Compound	Space group	Case	expt.	Functional	Remark	Result
GaAlAsSb	R3m	-	-	GGA-PBEsol	without LO-TO splitting	highest zone-center phonon frequency 352 cm-1
monoclinic NbTiO4 (niobium titanium oxide)	Cm	-	-	PW91	doubtful: it includes the strain energy of another functional's geometry	formation energy -2.88 eV/atom
orthorhombic ordered Si0.5Ge0.5	Pmm2	-	-	DFT-LDA	-	volume 20.6 Å³/atom
boron nitride	-	film with its surfaces parallel to the (110) planes, with a thickness of about 8 Å	-	revPBE	-	ionization energy 6.45 eV
O3-type NaCrS2	R-3m	-	volume 17.67 Å³/atom (4 K, diffraction)	r²SCAN	-	volume 17.9 Å³/atom
AuCu3-type YIn3	Pm-3m	-	-	DFT-LDA	-	density of states within about 0.2 eV of the Fermi level 0.467 states/eV per atom
orthorhombic GaSBr	Pmmn	two-dimensional structure, 1-layer	-	PET-OMat-S+D3(BJ) (machine-learned potential)	-	formation energy -0.78 eV/atom
Rb2KScH6	Fm-3m	(110) surface, 9.7 Å film	-	GGA-PBE	-	distance between the film's outermost nuclei 8.709 Å; shortest distance between two atoms 1.952 Å
trigonal ZrTa2C3 (zirconium tantalum carbide)	P-3m1	Ti at the Zr position (TiZr), 1 out of 4	-	r²SCAN	-	substitution energy 0.22 eV
hexagonal-diamond germanium(10-10) slab	P63/mmc	slab thickness 3.5 Å, H-passivated	-	GGA-PBEsol	-	surface energy relative to the bulk and H2 molecules 0.295 J/m²
Cd3HgSe4	R3m	-	-	GGA-PBEsol	-	lattice constant a 4.320 Å; lattice constant c 42.23 Å
LiRuGa2	Fm-3m	-	a = 6.077 Å (diffraction)	GGA-PBE	-	lattice constant a 6.070 Å
beta-MoNi4	-	-	-	GGA-PBE	-	density of states within about 0.2 eV of the Fermi level 1.079 states/eV per atom
L10 PtFe	-	-	ordered moment 2.8 μB (for Fe, by neutron diffraction, on a bulk sample)	GGA-PBEsol	-	density of states within about 0.2 eV of the Fermi level 0.642 states/eV per atom; mean Fermi velocity 5.167 10⁵ m/s; spin polarisation near the Fermi level -35.53 %; largest spin moment on one atom 2.838 μB
trigonal Ba2SrSn3O9 (barium strontium tin oxide)	P-3m1	Cl at the O position (ClO) (4-fold site), 1 out of 18	-	DFT-LDA	-	substitution energy 3.19 eV
monoclinic Hf2ZrSe3Te3	Cm	two-dimensional structure, 1-layer	-	PBE+D3(BJ)	-	work function 4.90 eV
hexagonal YGa3 intermetallic	P63/mmc	(0001)-oriented surface, 6.8 Å thin film	-	GGA-PBEsol	-	mean distance to the nearest neighbour 2.783 Å; distance between the film's outermost nuclei 4.579 Å; shortest distance between two atoms 2.640 Å
monoclinic MgCdZn2O4 (magnesium cadmium zinc oxide)	Cm	Cu at the Zn position (CuZn) (site 2 of 2), 1 out of 8	-	GGA-PBE	-	net spin moment of the cell 0.998 μB; largest spin moment on one atom 0.568 μB
tetragonal YRu2Si2 (yttrium ruthenium silicide)	I4/mmm	(100)-oriented surface, 6.2 Å thin film	-	rev-vdW-DF2	doubtful: the average over energy may be far from the value at the Fermi level itself, and can even change the other way	density of states within about 0.2 eV of the Fermi level 0.685 states/eV per atom
rhombohedral LaYAl2O6 (lanthanum yttrium aluminum oxide)	R32	-	-	GGA-PBEsol	-	density 5.998 g/cm³; mean distance to the nearest neighbour 1.983 Å; lattice constant a 5.309 Å; lattice constant c 12.85 Å; mean distance from La to its 12 nearest neighbours 2.658 Å; mean distance from Y to its 12 nearest neighbours 2.651 Å
tetragonal BaCdAsF(100) slab	P4/nmm	6.6 Å thin film	-	r²SCAN	-	mean distance to the nearest neighbour 2.609 Å; distance between the film's outermost nuclei 4.796 Å; shortest distance between two atoms 2.535 Å
chalcopyrite magnesium silicon nitride	-	-	MgSiN2 (Pna21): band gap 5.6 eV (X-ray emission and absorption)	GGA-PBEsol	-	theoretical widest gap near the Fermi level 3.360 eV; theoretical gap between filled and empty levels 3.360 eV
monoclinic ordered Zr0.4Ti0.6N(100) slab	C2/m	9.0 Å thin film	-	GGA-PBE	-	work function 3.64 eV
1T-platinum(IV) selenide	P-3m1	-	-	r2SCAN+D3(BJ)	-	density of states within about 0.2 eV of the Fermi level 0.160 states/eV per atom; mean Fermi velocity 3.408 10⁵ m/s